First-principles data

In the lab, CrN (B1-NaCl, Fm-3m) shows a Young's modulus of 400 GPa. In the lab, CrN (Fm-3m) shows a Poisson's ratio of 0.22 (film). In the lab, CrN (phase not stated) shows an ordered moment of 2.4 μB (for Cr, 77 K). According to optB86b-vdW, CrN in I4/mmm has a density of states within about 0.4 eV of the Fermi level of 0.788 states/eV per atom, a shear modulus (Hill average) of 146.3 GPa, a Young's modulus (Hill average) of 371.6 GPa, a largest spin moment on one atom of 2.264 μB, a Poisson's ratio (Hill average) of 0.269 and a longitudinal speed of sound in a polycrystal of 8.585 km/s.
According to r²SCAN+rVV10, antiperovskite tetracobalt nitride (nonmagnetic calculation) has a density of states within about 0.4 eV of the Fermi level of 2.123 states/eV per atom.
According to PBEsol, FeMnNi in Fmm2 (+2% uniaxial strain along [100]) has a density of states within about 0.4 eV of the Fermi level of 1.377 states/eV per atom and a largest spin moment on one atom of 2.075 μB.
According to TPSS, Co₃NiSi₈ in Cmmm, no. 65 (ε_[100] = +2%, uniaxial) has a density of states within about 0.4 eV of the Fermi level of 0.277 states/eV per atom.
At the LDA level, V₂WMoS₈ in Pmm2, no. 25 ((010) plane strained biaxially by -0.75%) (remark: doubtful) shows a density of states within about 0.4 eV of the Fermi level of 0.450 states/eV per atom.
At the PW91 level, HfZr₂NbO₈ in Amm2, no. 38 (fixed HfZr₂GeO₈ cell) (remark: doubtful) shows a density of states within about 0.4 eV of the Fermi level of 0.298 states/eV per atom.
At the PBEsol level, Fe₃CoNi₈ in P2/m, no. 10 shows a density of states within about 0.4 eV of the Fermi level of 0.800 states/eV per atom, a spin polarisation near the Fermi level of -50.25 % and a largest spin moment on one atom of 2.763 μB.
According to PBE+D3(BJ), NbW₃S₈ in P6̄m2, no. 187 ((0001) plane strained biaxially by -2%) has a density of states within about 0.4 eV of the Fermi level of 0.192 states/eV per atom, an energy relative to the unstrained cell of 13.45 meV/atom and a mean in-plane stress, positive in tension of -6.155 GPa.
At the r2SCAN level, W₂GeSi₃ in Cmmm, no. 65 shows a density of states within about 0.4 eV of the Fermi level of 0.123 states/eV per atom.
According to PBEsol, Li₁₃Sn₅ in P3̄m1, no. 164 (ε_[11̄00] = -0.8%, uniaxial) has a density of states within about 0.4 eV of the Fermi level of 0.186 states/eV per atom, an energy relative to the unstrained cell of 0.245 meV/atom and a uniaxial stress, positive in tension of -0.528 GPa.
According to r2SCAN, BiNbAs₂I₂ in Imm2, no. 44 (remark: doubtful: the average over energy may be far from the value at the Fermi level itself, and can even change the other way) has a density of states within about 0.4 eV of the Fermi level of 0.262 states/eV per atom.
According to PBE, Pb₃VN₃ in Cmcm, no. 63 has a density of states within about 0.4 eV of the Fermi level of 0.330 states/eV per atom.
According to PBE, Li₂Pd₃SeO₈ in R3̄m, no. 166 has a density of states within about 0.4 eV of the Fermi level of 0.458 states/eV per atom.
At the r2SCAN level, Ti₃Rh₅ in Pbam, no. 55 (under +1.12% shear between [100] and [001]) shows a density of states within about 0.4 eV of the Fermi level of 0.484 states/eV per atom, an energy relative to the unstrained cell of 0.588 meV/atom and a shear stress of 1.151 GPa.
At the PBEsol level, Nb3HfO8 in C222 (on the lattice of Nb3TiO8) shows a density of states within about 0.4 eV of the Fermi level of 0.329 states/eV per atom.
According to PBE, RuCoNi2Si8 in P4/mmm has a density of states within about 0.4 eV of the Fermi level of 0.323 states/eV per atom.
At the rSCAN level, ReMoO₆ in P4mm, no. 99 (remark: doubtful) shows a density of states within about 0.4 eV of the Fermi level of 0.162 states/eV per atom.
According to PBEsol, MoAl5 in P6322 has a density of states within about 0.4 eV of the Fermi level of 0.192 states/eV per atom.
According to LDA, NbW₂MoS₈ in Pmm2, no. 25 has a density of states within about 0.4 eV of the Fermi level of 0.230 states/eV per atom.
According to r2SCAN, Co₆ZrSiGe₅ in P6mm, no. 183 has a density of states within about 0.4 eV of the Fermi level of 0.563 states/eV per atom.
According to LDA, ZrTi₇N₄ in Cm, no. 8 ((001) plane strained biaxially by -1%) has a density of states within about 0.4 eV of the Fermi level of 0.523 states/eV per atom.
According to r²SCAN+D3(BJ), RbAgCuBr₄ in I4̄m2, no. 119 has a density of states within about 0.4 eV of the Fermi level of 0.194 states/eV per atom.
According to AM05, TaVN₂ in P6̄, no. 174 has a density of states within about 0.4 eV of the Fermi level of 0.243 states/eV per atom.
At the PBEsol level, PtPdTe₂Se₂ in P3m1, no. 156 (+3% uniaxial deformation along [112̄0], cell otherwise fixed) shows a density of states within about 0.4 eV of the Fermi level of 0.380 states/eV per atom, an energy relative to the unstrained cell of 9.057 meV/atom and a uniaxial stress, positive in tension of 4.410 GPa.